With r2SCAN+rVV10, we obtain for Mg2HgS3 (Fdd2) a volume of 23.4 Å³/atom.
Calculations on BaAl3Si (I4mm) with r²SCAN yield a volume of 22.5 Å³/atom.
With r²SCAN, we obtain for HfPd4Rh (Cmmm) a volume of 15.4 Å³/atom.
With r2SCAN+rVV10, we obtain for CdCu2GeS2Se2 (C2) a volume of 21.1 Å³/atom.
Calculations on La4O4Se3 (Amm2) with r²SCAN yield a volume of 21.2 Å³/atom. Measurements on it find a volume of 21.19 Å³/atom (diffraction).
With r²SCAN, we obtain for GeInPt (Cmce) a volume of 19.0 Å³/atom.
With r2SCAN+U, we obtain for CuO4P (C2/c) a volume of 12.4 Å³/atom.
With r2SCANh, we obtain for InAl2Sb3 (Cc) a volume of 30.9 Å³/atom.
Calculations on GaLiSTe (I212121) with r2SCAN+rVV10 yield a volume of 24.1 Å³/atom.
With r²SCAN, we obtain for osmium sesquisilicide (Pbcn) a volume of 14.0 Å³/atom. Experiment gives Os2Si3 (Pbcn) a volume of 13.74 Å³/atom (diffraction).
Calculations on Hf6ON (R-3) with r2SCAN+rVV10 yield a volume of 17.1 Å³/atom.
Calculations on O3PdSr2 (C2/c) with r²SCAN yield a volume of 15.1 Å³/atom. Measurements on O3PdSr2 (Immm) find a volume of 15.05 Å³/atom (diffraction).
Calculations on YBO3 (Cmcm) with r²SCAN yield a volume of 10.9 Å³/atom. In experiments on YBO3 (Cmcm), the volume is 10.89 Å³/atom (diffraction).
Calculations on GaLaTe2 (P21/m) with r²SCAN yield a volume of 29.9 Å³/atom.
With r2SCAN+rVV10, we obtain for GaLi3Mg4 (R-3m) a volume of 18.8 Å³/atom.
Calculations on trigonal magnesium bismuthide with r²SCAN yield a volume of 27.9 Å³/atom.